PW91 predicts that hexagonal NbW2C3 in No. 194 has a volume per atom of 12.4 Å³ per atom.
PET-OMAD-S+D3(BJ) (machine-learned potential) gives monoclinic GeSi5N8 in No. 6 a volume per atom of 10.6 Å³ per atom.
r2SCAN+rVV10 gives trigonal TiMoN2 in No. 164 a volume per atom of 9.8 Å³ per atom.
SevenNet-l3i5 (machine-learned potential) gives orthorhombic PbMg2SeTe2 in No. 44 (-1% uniaxial strain along [010]) a volume per atom of 36.4 Å³ per atom.
PBE+D3(BJ) gives Zr3S4Se2 in P-3m1 a volume per atom of 22.6 Å³ per atom.
PBE predicts that monoclinic ZrNb2MoN4 in No. 8 (+3% biaxial strain in the (100) plane) has a volume per atom of 11.5 Å³ per atom.
PET-OMat-S (machine-learned potential) predicts that monoclinic Ag6S2HCl in No. 5 has a volume per atom of 20.1 Å³ per atom.
PBE predicts that tetragonal Ba4BiSb in No. 107 (-1.6% biaxial strain in the (001) plane) has a volume per atom of 44.3 Å³ per atom.
PBE gives orthorhombic PtNiSi2 in No. 31 (at 9 GPa) a volume per atom of 13.3 Å³ per atom.
PET-OMat-S (machine-learned potential) predicts that AlB2-type HfB2 in P6/mmm (+3% uniaxial strain along [0001]) has a volume per atom of 10.1 Å³ per atom. Experiment gives unstrained HfB2 (P6/mmm) a volume of 9.90 Å³/atom (diffraction).
PBE predicts that rhombohedral Cs3InI3Br3 in No. 160 (at 1 GPa) has a volume per atom of 47.6 Å³ per atom.
PET-OMat-S (machine-learned potential) predicts that tetragonal PbSnSTe in No. 123 has a volume per atom of 30.6 Å³ per atom.